First-principles data

## Pd3AuSn2 [P-3m1, No. 164], under uniaxial strain of +1% in the [1-100] direction
GGA-PBEsol results
density of states within about 0.2 eV of the Fermi level: 0.357 states/eV per atom
energy relative to the unstrained cell: 0.430 meV/atom
uniaxial stress, positive in tension: 0.797 GPa

## K2TaSbO6 [P4/mmm, No. 123]
MACE-MPA-0 (machine-learned potential) results
lowest optical phonon at the zone centre (negative if imaginary): 53.70 cm⁻¹

## rock-salt BaS [Fm-3m]
HSE06@PBE results
calculated smallest direct gap: 3.276 eV
lab value: smallest direct gap 3.94 eV (NaCl structure, 2 K, at X)

## HfZr2O6 [C2, No. 5], uniaxial ε_[100] = +2.4%, ε⊥ = 0
r²SCAN+rVV10 results
mean electron effective mass: 0.63 electron masses

## Cs2ClBr [R-3m, No. 166]
GGA-PBEsol results
volume: 44 Å³ per atom

## W2Mo2Ru3Rh [Pm, No. 6], under uniaxial strain of -3.6% in the [100] direction
r²SCAN results
lattice constant a: 6.295 Å
lattice constant b: 2.808 Å
lattice constant c: 6.592 Å
density: 13.79 g/cm³
mean distance to the nearest neighbour: 2.663 Å
shortest distance from Mo to its first shell of neighbours: 2.652 Å

## WSe3 [Cmcm, No. 63]
GGA-PBEsol results
formation energy: 0.2 eV per atom

## InGa3N4 [P6_3mc, No. 186]
GGA-PBEsol results
lowest optical phonon at the zone centre (negative if imaginary): 101.0 cm⁻¹

## CsCu2Br3 [Cmcm, No. 63], fixed CsCu2I3 cell
AM05 results
mean electron effective mass: 0.36 electron masses

## YBi2O4Cl [P4/mmm, No. 123], under uniaxial strain of +0.75% in the [001] direction
GGA-PBE results
lowest optical phonon at the zone centre (negative if imaginary): 52.59 cm⁻¹
mean electronic relative permittivity: 5.455
long-wavelength refractive index (mean over directions): 2.336

## Ca3H2I4 [I4/mmm], at 1.5 GPa
r²SCAN+rVV10 results
calculated band gap: 2.5 eV

## LiAuCuTl [F-43m]
vdW-DF-C09 results
calculated band gap: 0.0 eV

## CoF2 [P42/mnm], +0.8% biaxial strain in the (001) plane
GGA-PBEsol results
remark: without LO-TO splitting
highest zone-center phonon frequency: 454 cm⁻¹

## CdCoO2 [P-4m2]
GGA-PBE results
remark: not the ground state
net magnetic moment: 0.8 μB per atom

## SnPb2SeTe2 [Imm2]
HSE06@PBE results
calculated smallest direct gap: 0.967 eV

## SrTiO3 [Amm2, No. 38]
GGA-PBE results
calculated band gap: 2.0 eV
lab value: SrTiO3 (cubic perovskite, Pm-3m): band gap 3.2 eV

## RuWO5 [P4/nmm]
MACE-MPA-0 (machine-learned potential) results
remark: doubtful: it relaxed to a cell whose proportions differ from the given one's by over 8%
volume: 19 Å³ per atom

## DyLaRu6C4 [P6/mmm, No. 191], biaxially strained by +3.6% in the (11-20) plane, cell otherwise fixed
GGA-PBE results
calculated band gap: 0.0 eV

## MgHg4O5 [R3m, No. 160]
GGA-PBE results
density: 8.828 g/cm³
mean distance to the nearest neighbour: 2.158 Å
lattice constant a: 3.562 Å
lattice constant c: 46.56 Å
mean distance from the Hg site to its 4 nearest neighbours: 2.284 Å

## In4Se3S [P3m1], -1% uniaxial strain along [1-100]
PBE+D3(BJ) results
hole mass (harmonic mean over directions): 0.151 m_e
energy relative to the unstrained cell: 0.614 meV/atom
uniaxial stress, positive in tension: -0.577 GPa

## BaCaNb2O6 [Fm-3m, No. 225], fixed BaSrNb2O6 cell
MACE-MPA-0 (machine-learned potential) results
longitudinal speed of sound in a polycrystal: 6.651 km/s
transverse speed of sound in a polycrystal: 3.436 km/s
elastic Debye temperature: 475.9 K

## Mo3Re7 [P3m1], at 2.5 GPa
GGA-PBEsol results
change in volume: -0.713 %

## YSc2In2N5 [Immm], -1% biaxial strain in the (100) plane
GGA-PBEsol results
remark: doubtful
hole mass (harmonic mean over directions): 0.413 m_e

## HfZrCuAl [F-43m, No. 216]
PET-OMat-S (machine-learned potential) results
remark: without LO-TO splitting
highest zone-center phonon frequency: 239 cm⁻¹

## Ga2TeSe [R3m, No. 160], 3 GPa
MACE-MPA-0+D3(BJ) (machine-learned potential) results
lowest optical phonon at the zone centre (negative if imaginary): 53.12 cm⁻¹

## WO3 [P-42_1m, No. 113], biaxially strained by -1.5% in the (001) plane
GGA-PBE results
volume: 14 Å³ per atom
lab value: unstrained WO3 (P21/c): volume 13.24 Å³/atom (diffraction)

## Ge2CO6 [C222, No. 21], fixed Si2CO6 cell
r²SCAN results
remark: doubtful
hole mass (harmonic mean over directions): 3.136 m_e

## hcp Ag [P6_3/mmc, No. 194], biaxially strained by -1.2% in the (10-10) plane
optB88-vdW results
remark: without LO-TO splitting
highest zone-center phonon frequency: 191 cm⁻¹

## CuInO2 [P3m1, No. 156], biaxially strained by -2.25% in the (0001) plane
GGA-PBE results
strain normal to the (0001) plane: 2.541 %

## GaH2F [P4/mmm, No. 123]
r²SCAN results
volume: 12 Å³ per atom

## GeSiO4 [Cmmm, No. 65]
GGA-PBEsol results
remark: without LO-TO splitting
highest zone-center phonon frequency: 871 cm⁻¹

## SrTiGeO5 [P21/c], +2.4% biaxial strain in the (001) plane
GGA-PBEsol results
remark: doubtful
hole mass (harmonic mean over directions): 2.527 m_e